Crystal & Space group & Case & Method & Result & experiment \\
\hline
Sr2HfTiO6 & Amm2 & - & r²SCAN & longest center-to-vertex distance in the Sr coordination polyhedron 3.042 Å & - \\
L10 CuNi & P4/mmm & -0.5% [110] uniaxial strain & MEAM (force field) & cell volume per atom 11.3 Å3/atom & - \\
cubic CdLiMgPd & F-43m & - & PBE & wavenumber of the lowest-lying optical phonon at the Brillouin zone centre (negative if imaginary) 126.5 cm⁻¹ & - \\
ceria (CeO$_{2}$) & Fm-3m & +1% (001) biaxial strain & RPBE & calculated smallest valence-to-conduction band gap at the same k-point 2.134 eV & unstrained CeO2 (cubic fluorite, Fm-3m): smallest direct gap = 3.27 eV (powder, UV-vis absorption) \\